crystal & symmetry & theory & μ_spin(Os) [μB] & measured \\
\hline
beta-pyrochlore Os₂RbO₆ & - & HSE06 & 1.06 & - \\
KOs2O6 & Fd-3m & r2SCAN0 & 1.07 & - \\
OsCa₃LiO₆ & R3̄c & r²SCAN & 1.31 & ordered moment 2.2 μB (for Os, neutron powder diffraction) \\
LaOs2 & P63/mmc & vdW-DF3-opt2 & 0.00 & - \\